First-principles data

DFT (LDA) run on GaAlCu2O4 (No. 44), under biaxial strain of +1% in the (001) plane (remark: doubtful) finished: orientationally averaged effective hole mass (harmonic average) = 6.308 m₀
r²SCAN+D3(BJ) run on wurtzite InAs (No. 186) finished: Hill shear modulus = 28.57 GPa, isotropic Young's modulus in the Voigt–Reuss–Hill (VRH) scheme = 73.86 GPa, elastic modulus C11 = 101.2 GPa, elastic modulus C12 = 44.02 GPa, elastic modulus C13 = 31.54 GPa [experiment: InAs (F-43m): shear modulus 28 GPa, Young's modulus 74 GPa]
DFT-PBE run on Re2NiSn (Ama2) finished: formation energy from the elements = 0.29 eV per atom
DFT-PBEsol run on alpha-Sr2VO4 (I4/mmm), -0.75% biaxial strain in the (110) plane finished: density of states within about 0.2 eV of the Fermi energy = 0.328 states/eV per atom, spin polarisation in the vicinity of the Fermi level = 82.42 %, largest on-site spin moment = 0.585 μB, strain energy per atom = 1.404 meV atom⁻¹, mean in-plane stress σ∥ (positive = tensile) = -2.236 GPa
MACE-MPA-0 (machine-learned potential) run on HfSiO4 (No. 4), under biaxial strain of -3% in the (001) plane finished: strain energy per atom = 2.246 meV atom⁻¹, mean in-plane stress σ∥ (positive = tensile) = -0.567 GPa
DFT-PBEsol run on HgMoTa2 (No. 225) finished: lattice parameter a = 6.540 Å, D_calc = 15.63 g/cc, average nearest-neighbour interatomic distance = 2.832 Å, d_min(Ta–first shell) = 2.832 Å, longest Ta bond length in the first coordination shell = 2.832 Å
revPBE run on fcc Co finished: bulk modulus = 195 GPa [experiment: bulk modulus 182 GPa (300 K)]
DFT-PBEsol run on TiTaO4 (P-421m), -2.25% biaxial strain in the (001) plane finished: density of states within about 0.4 eV of the Fermi energy = 0.524 states/eV per atom, spin polarisation in the vicinity of the Fermi level = 47.27 %, largest on-site spin moment = 0.551 μB, strain energy per atom = 13.72 meV atom⁻¹, mean in-plane stress σ∥ (positive = tensile) = -8.604 GPa
DFT-PBEsol run on AlGaIn2O6 (No. 187), under biaxial strain of +2% in the (11-20) plane (remark: doubtful) finished: orientationally averaged effective hole mass (harmonic average) = 1.851 m₀
DFT-r2SCAN run on In2MgSe4, 2D slab finished: electron affinity = 4.31 eV
MACE-MPA-0+D3(BJ) (machine-learned potential) run on anatase TiO2 (No. 141) finished: cell volume per atom = 11.6 Å³ per atom [experiment: volume 12.01 Å³/atom (diffraction)]
SCAN run on ordered PtGe0.5Si0.5 (No. 26), strained +2.25% in shear between [100] and [001] finished: density of states within about 0.2 eV of the Fermi energy = 0.230 states/eV per atom
DFT-r2SCAN run on Ti2ZrSr3O9 (No. 123), under biaxial strain of +2% in the (110) plane finished: cell volume per atom = 13.2 Å³ per atom
DFT-PBEsol run on AlInO3 (No. 8), under biaxial strain of -2% in the (001) plane finished: theoretical VBM–CBM gap = 1.94 eV
PET-OMat-S+D3(BJ) (machine-learned potential) run on ordered In0.75Ga0.25Se (No. 8), uniaxial [010] strain of +2.4% finished: lowest optical phonon frequency at Γ (imaginary shown as negative) = 38.40 cm^-1
PET-OMat-S+D3(BJ) (machine-learned potential) run on ordered AlAs0.75P0.25 (No. 215) finished: Hill shear modulus = 40.93 GPa, isotropic Young's modulus in the Voigt–Reuss–Hill (VRH) scheme = 104.1 GPa, elastic modulus C11 = 112.4 GPa, elastic modulus C12 = 57.87 GPa, elastic modulus C44 = 53.75 GPa, Poisson's ratio νH in the Hill approximation = 0.272
DFT-PBEsol run on Zr2HfCN2 (No. 5) finished: theoretical VBM–CBM gap = 0.00 eV
DFT (LDA) run on In2FeS4 (No. 227), AFM, alternating (001) planes finished: magnetic moment = 0.00 Bohr magnetons per atom
HSE06@PBE run on Zn3Pb5S7Se (No. 156) finished: theoretical VBM–CBM gap = 1.31 eV
DFT-PBE run on HfRh3 (Pm-3m), at 20 GPa finished: density of states within about 0.2 eV of the Fermi energy = 0.763 states/eV per atom, average Fermi velocity = 4.847 10⁵ m/s
DFT-PBE run on ordered Sc0.5Ga0.5N (No. 12) finished: lattice parameter a = 10.32 Å, unit-cell parameter b = 3.116 Å, lattice parameter c = 5.391 Å, D_calc = 5.536 g/cc, average nearest-neighbour interatomic distance = 2.153 Å, angle between the a and c axes of the conventional cell = 98.89 degrees
DFT-r2SCAN run on VTi3O8 (No. 8), under biaxial strain of -3% in the (001) plane finished: lattice parameter a = 11.84 Å, unit-cell parameter b = 3.629 Å, lattice parameter c = 6.690 Å, D_calc = 3.884 g/cc, average nearest-neighbour interatomic distance = 1.818 Å, d_min(V–first shell) = 1.666 Å
DFT-PBE run on FeNiGeSi (P21) finished: cell volume per atom = 11.9 Å³ per atom
DFT-r2SCAN run on Sn8Pb2Se5Te5 (No. 8), under biaxial strain of -2.4% in the (001) plane finished: cell volume per atom = 30.3 Å³ per atom
DFT-r2SCAN run on Ru2LaNaO6 (No. 123), lattice parameters set to NaLaSn2O6 values finished: magnetic moment = 0.41 Bohr magnetons per atom
DFT-PBE run on Mn3Co3Pt2 (P4mm), +1.2% uniaxial strain along [110] (remark: not the ground state) finished: magnetic moment = 2.07 Bohr magnetons per atom
GFN1-xTB (tight binding) run on Ti8CN3 (No. 21) finished: cell volume per atom = 12.4 Å³ per atom
PET-OMat-S (machine-learned potential) run on GeSi2N4 (R3m) finished: cell volume per atom = 9.0 Å³ per atom
DFT-PBE run on CdCu (Amm2), on the lattice of AuCu finished: theoretical VBM–CBM gap = 0.00 eV
DFT (LDA) run on In3ScO6 (No. 146) finished: lattice parameter a = 5.417 Å, lattice parameter c = 14.36 Å, D_calc = 6.627 g/cc, average nearest-neighbour interatomic distance = 2.086 Å, d_min(O–first shell) = 2.052 Å, longest O bond length in the first coordination shell = 2.252 Å
MACE-MPA-0 (machine-learned potential) run on Al6MoTi (No. 123), +2% strain along the [001] axis, no transverse cell relaxation finished: strain energy per atom = 5.219 meV atom⁻¹, uniaxial stress (+ tensile, − compressive) = 5.413 GPa
DFT-PBE run on ordered Ta0.5Nb0.5C (No. 123) (remark: doubtful) finished: average Fermi velocity = 8.479 10⁵ m/s